LiNiO6Br (P312) by SevenNet-l3i5 (machine-learned potential) (remark: without LO-TO splitting) -> highest optical phonon frequency at Γ 634 1/cm
gamma-copper(I) bromide, +1% [111] uniaxial strain by GFN1-xTB (tight binding) (remark: without LO-TO splitting) -> highest optical phonon frequency at Γ 168 1/cm [measured: unstrained CuBr (F-43m): highest zone-centre phonon = 138 cm⁻¹ (single crystal, 80 K, Raman)]
CsKCdSe2 (P-4m2) by LDA (remark: without LO-TO splitting) -> highest optical phonon frequency at Γ 156 1/cm
CdZn3O4 (Cm) by MACE-MPA-0 (machine-learned potential) (remark: without LO-TO splitting) -> highest optical phonon frequency at Γ 507 1/cm
tetragonal In3PAs2 (#119) by PET-OMAD-S (machine-learned potential) (remark: without LO-TO splitting) -> highest optical phonon frequency at Γ 300 1/cm
monoclinic HfSSe (#12), +1.5% shear deformation between [010] and [001] by optB88-vdW (remark: without LO-TO splitting) -> highest optical phonon frequency at Γ 307 1/cm
wurtzite aluminum nitride, (0001) biaxial strain, ε = +1.2% by r2SCAN (remark: without LO-TO splitting) -> highest optical phonon frequency at Γ 730 1/cm [measured: AlN (F-43m): highest zone-centre phonon = 646 cm⁻¹ (film, infrared spectroscopic ellipsometry)]
monoclinic Hf2TiNbO8 (#3) by CHGNet 0.3.0 (machine-learned potential) (remark: without LO-TO splitting) -> highest optical phonon frequency at Γ 665 1/cm
tetragonal CdHgS2 (#115) by PW91 (remark: without LO-TO splitting) -> highest optical phonon frequency at Γ 264 1/cm
rhombohedral InGaSe2 (#160), (0001) biaxial strain, ε = +2% by PET-OMat-S+D3(BJ) (machine-learned potential) (remark: without LO-TO splitting) -> highest optical phonon frequency at Γ 252 1/cm
Hf2TaC3 (Immm) by PET-OMAD-S (machine-learned potential) (remark: without LO-TO splitting) -> highest optical phonon frequency at Γ 646 1/cm
antiperovskite CdCNi3 (#221) by LDA (remark: without LO-TO splitting) -> highest optical phonon frequency at Γ 569 1/cm
calcite-type aluminum orthoborate (#167), (0001) in-plane biaxial strain of +3%, no out-of-plane cell relaxation by PBEsol (remark: without LO-TO splitting) -> highest optical phonon frequency at Γ 1177 1/cm
cubic nickel disilicide (NiSi2) (#225), (111) biaxial strain, ε = +2% by GFN1-xTB (tight binding) (remark: without LO-TO splitting) -> highest optical phonon frequency at Γ 201 1/cm
hexagonal NaTlIn2C2 (#187) by PBEsol (remark: without LO-TO splitting) -> highest optical phonon frequency at Γ 514 1/cm
HfTaNb4N6 (P3m1) by PET-OMat-S (machine-learned potential) (remark: without LO-TO splitting) -> highest optical phonon frequency at Γ 560 1/cm